As measured, Ga2AlN3 (alloy, P63mc) has a band gap of 4.09 eV (film, photoluminescence peak). With B3LYP, we obtain for Ga$_{2}$AlN$_{3}$ (P3m1, #156) (under biaxial strain of +1% in the (0001) plane) a computed VBM–CBM gap of 4.0 eV.
With PBEsol, we obtain for Ba2AsCl (R-3m) (remark: doubtful) a static dielectric constant κ of 17.
With HSE06@PBE, we obtain for Ruddlesden-Popper Ba$_{2}$SnO$_{4}$ (under uniaxial strain of -0.8% in the [001] direction) a computed min. direct gap of 4.827 eV.
When Sn (diamond cubic (alpha-Sn), Fd-3m) is measured, the highest zone-centre phonon is 198 cm⁻¹ (film, 300 K, Raman spectroscopy). With GFN1-xTB (tight binding), we obtain for alpha-Sn (Fd-3m, #227) (under uniaxial strain of -2% in the [111] direction) (remark: without LO-TO splitting) a highest Γ-point phonon frequency of 219 1/cm.
Calculations on epsilon-HfH$_{2}$ (I4/mmm, #139) with PBEsol (remark: without LO-TO splitting) yield a highest Γ-point phonon frequency of 1385 1/cm.
With HSE06@PBE, we obtain for ZnCdS$_{2}$ (P-4m2, #115) a computed VBM–CBM gap of 2.5 eV.
Calculations on L12 TaCo3 (Pm-3m) (+2% uniaxial strain along [001], other dimensions held) with EAM (force field) yield a ΔE vs. the undeformed cell of 4.314 meV per atom and a uniaxial normal stress (compression negative) of 5.473 GPa.
Calculations on defect chalcopyrite ZnGa$_{2}$S$_{4}$ (I-4, #82) with PBE+D4 yield an electron effective mass of 0.22 m₀.